Computed values

V3F8 [C2/m] / r2SCAN+U / calculated bandgap energy: 0.15 eV
LiCuMgS2 [P3m1] / an optimally tuned hybrid with spin-orbit coupling / calculated bandgap energy: 3.21 eV
Bi2WO6 (bismuth tungstate) [Aea2] / DFT-HSE06 / calculated bandgap energy: 3.22 eV
KFeF4 (potassium tetrafluoroferrate(III)) [Pmm2] / DFT-HSE06 / calculated bandgap energy: 3.13 eV
LuCuSe2 [P3m1] / DFT-HSE06 / calculated bandgap energy: 2.08 eV
SbF3 [Ama2] / DFT-HSE06 / calculated bandgap energy: 5.82 eV [experiment: optical gap = 4.3 eV (UV-vis-NIR absorption edge)]
PdSn4 [Ccce] / DFT-PBE / calculated bandgap energy: 0.00 eV
Tl2AgGaF6 [Fm-3m] / r2SCAN+rVV10 / calculated bandgap energy: 3.12 eV